{"compound": "monoclinic AlCoSi", "space_group": "P21/m, no. 11", "method": "r²SCAN", "shear modulus [GPa]": 87.6, "Young's modulus [GPa]": 221, "Poisson ratio": 0.26, "density [g/cm³]": 4.71, "hydrostatic bulk modulus [GPa]": 151, "universal anisotropy index": 0.33}
{"compound": "hexagonal Al2NiSc6", "space_group": "P-62m, no. 189", "method": "r²SCAN", "shear modulus [GPa]": 41.2, "Young's modulus [GPa]": 104, "Poisson ratio": 0.27, "density [g/cm³]": 3.36, "hydrostatic bulk modulus [GPa]": 74.3, "universal anisotropy index": 0.21}
{"compound": "trigonal Sr2BaS3", "space_group": "P-3m1, no. 164", "method": "r²SCAN+rVV10", "shear modulus [GPa]": 32.1, "Young's modulus [GPa]": 79.7, "Poisson ratio": 0.24, "density [g/cm³]": 3.91, "hydrostatic bulk modulus [GPa]": 51.4, "universal anisotropy index": 0.70}
{"compound": "VNi", "space_group": "P4/mmm", "method": "r²SCAN", "shear modulus [GPa]": 91.9, "Young's modulus [GPa]": 243, "Poisson ratio": 0.32, "density [g/cm³]": 7.86, "hydrostatic bulk modulus [GPa]": 225, "universal anisotropy index": 3.3}
{"compound": "Rb2Pt3USe6", "space_group": "Fmmm", "method": "r²SCAN+rVV10", "shear modulus [GPa]": 11.7, "Young's modulus [GPa]": 30.7, "Poisson ratio": 0.32, "density [g/cm³]": 7.47, "hydrostatic bulk modulus [GPa]": 24.4, "universal anisotropy index": 1.2}
{"compound": "Ba3Zr2VO9", "space_group": "C2/m", "method": "r²SCAN+U", "shear modulus [GPa]": 101, "Young's modulus [GPa]": 251, "Poisson ratio": 0.24, "density [g/cm³]": 6.25, "hydrostatic bulk modulus [GPa]": 161, "universal anisotropy index": 0.02}
{"compound": "monoclinic C9H17NO6", "space_group": "P21, no. 4", "method": "r²SCAN+rVV10", "shear modulus [GPa]": 8.7, "Young's modulus [GPa]": 22.9, "Poisson ratio": 0.32, "density [g/cm³]": 1.54, "hydrostatic bulk modulus [GPa]": 20.0, "universal anisotropy index": 3.2}
{"compound": "orthorhombic AlNi5", "space_group": "Cmmm, no. 65", "method": "r²SCAN", "shear modulus [GPa]": 99.3, "Young's modulus [GPa]": 257, "Poisson ratio": 0.29, "density [g/cm³]": 8.20, "hydrostatic bulk modulus [GPa]": 205, "universal anisotropy index": 1.1}
{"compound": "cubic Al3K4Si3O12Cl", "space_group": "P-43n, no. 218", "method": "r²SCAN", "shear modulus [GPa]": 35.5, "Young's modulus [GPa]": 92.8, "Poisson ratio": 0.31, "density [g/cm³]": 2.28, "hydrostatic bulk modulus [GPa]": 80.0, "universal anisotropy index": 0.19}
{"compound": "monoclinic SnGa4Se7", "space_group": "Pc, no. 7", "lab value": "density 5.009 g/cm³ (monoclinic, single crystal, X-ray density)", "method": "r²SCAN+rVV10", "shear modulus [GPa]": 18.0, "Young's modulus [GPa]": 45.6, "Poisson ratio": 0.27, "density [g/cm³]": 4.99, "hydrostatic bulk modulus [GPa]": 32.3, "universal anisotropy index": 0.73}
{"compound": "monoclinic Ga7Pt4La3", "space_group": "C2/m, no. 12", "method": "r²SCAN", "shear modulus [GPa]": 31.5, "Young's modulus [GPa]": 85.7, "Poisson ratio": 0.36, "density [g/cm³]": 10.1, "hydrostatic bulk modulus [GPa]": 101, "universal anisotropy index": 0.33}
{"compound": "Ba2Mg12Sn7", "space_group": "P-3", "method": "r²SCAN", "shear modulus [GPa]": 32.3, "Young's modulus [GPa]": 77.5, "Poisson ratio": 0.20, "density [g/cm³]": 4.17, "hydrostatic bulk modulus [GPa]": 43.1, "universal anisotropy index": 0.07}
{"compound": "monoclinic Ba6O3NF2", "space_group": "C2/m, no. 12", "method": "r²SCAN", "shear modulus [GPa]": 31.1, "Young's modulus [GPa]": 80.0, "Poisson ratio": 0.29, "density [g/cm³]": 5.88, "hydrostatic bulk modulus [GPa]": 62.7, "universal anisotropy index": 0.25}
{"compound": "tetragonal In3RhSc4", "space_group": "P4/mmm, no. 123", "method": "r²SCAN", "shear modulus [GPa]": 40.2, "Young's modulus [GPa]": 104, "Poisson ratio": 0.29, "density [g/cm³]": 6.22, "hydrostatic bulk modulus [GPa]": 82.1, "universal anisotropy index": 0.91}
{"compound": "cubic NiBa2TeO6", "space_group": "Fm-3m, no. 225", "lab value": "NiBa2TeO6 (12-layer polytype, R-3m): bulk modulus 102 GPa (powder, synchrotron XRD in diamond anvil cell)", "method": "r²SCAN+U", "shear modulus [GPa]": 77.4, "Young's modulus [GPa]": 195, "Poisson ratio": 0.26, "density [g/cm³]": 6.91, "hydrostatic bulk modulus [GPa]": 135, "universal anisotropy index": 0.31}
{"compound": "orthorhombic Sn2IrLa", "space_group": "Immm, no. 71", "method": "r²SCAN", "shear modulus [GPa]": 39.9, "Young's modulus [GPa]": 106, "Poisson ratio": 0.32, "density [g/cm³]": 9.63, "hydrostatic bulk modulus [GPa]": 100, "universal anisotropy index": 1.1}
{"compound": "monoclinic PdSrGe", "space_group": "P21/c, no. 14", "method": "r²SCAN", "shear modulus [GPa]": 23.6, "Young's modulus [GPa]": 61.5, "Poisson ratio": 0.30, "density [g/cm³]": 6.27, "hydrostatic bulk modulus [GPa]": 51.2, "universal anisotropy index": 0.70}
{"compound": "monoclinic Mo6V3Nb2", "space_group": "C2/m, no. 12", "method": "r²SCAN", "shear modulus [GPa]": 80.9, "Young's modulus [GPa]": 217, "Poisson ratio": 0.34, "density [g/cm³]": 8.99, "hydrostatic bulk modulus [GPa]": 232, "universal anisotropy index": 0.65}
{"compound": "trigonal Al2SrC2", "space_group": "P-3m1, no. 164", "method": "r²SCAN", "shear modulus [GPa]": 108, "Young's modulus [GPa]": 250, "Poisson ratio": 0.16, "density [g/cm³]": 3.89, "hydrostatic bulk modulus [GPa]": 122, "universal anisotropy index": 0.03}
{"compound": "rhombohedral CrCo3Mg2S8", "space_group": "R-3m, no. 166", "method": "r²SCAN", "shear modulus [GPa]": 42.3, "Young's modulus [GPa]": 111, "Poisson ratio": 0.31, "density [g/cm³]": 3.69, "hydrostatic bulk modulus [GPa]": 100, "universal anisotropy index": 0.71}
{"compound": "PdF2-type NiF2", "lab value": "NiF2 (P42/mnm): shear modulus 45.2 GPa (single crystal, Voigt-Reuss-Hill average of measured single-crystal constants); NiF2 (rutile, P42/mnm): Poisson's ratio 0.331 (300 K, Hill average from single-crystal elastic constants, ultrasonic pulse), bulk modulus 120.71 GPa (300 K, adiabatic, Hill average from single-crystal elastic constants, ultrasonic pulse); NiF2 (tetragonal, P42/mnm): density 4.7 g/cm³", "method": "r²SCAN+U", "shear modulus [GPa]": 62.0, "Young's modulus [GPa]": 162, "Poisson ratio": 0.31, "density [g/cm³]": 5.28, "hydrostatic bulk modulus [GPa]": 140, "universal anisotropy index": 0.05}
{"compound": "Ca3Mg7Zn2", "space_group": "R-3m", "method": "r²SCAN", "shear modulus [GPa]": 22.7, "Young's modulus [GPa]": 56.2, "Poisson ratio": 0.24, "density [g/cm³]": 2.30, "hydrostatic bulk modulus [GPa]": 35.6, "universal anisotropy index": 0.25}
{"compound": "rhombohedral CuNi2Sr", "space_group": "R3m, no. 160", "method": "r²SCAN", "shear modulus [GPa]": 33.6, "Young's modulus [GPa]": 87.7, "Poisson ratio": 0.31, "density [g/cm³]": 6.04, "hydrostatic bulk modulus [GPa]": 72.3, "universal anisotropy index": 3.8}
{"compound": "tetragonal Pt6PdCr", "space_group": "P4/mmm, no. 123", "method": "r²SCAN", "shear modulus [GPa]": 78.2, "Young's modulus [GPa]": 212, "Poisson ratio": 0.35, "density [g/cm³]": 18.4, "hydrostatic bulk modulus [GPa]": 243, "universal anisotropy index": 0.22}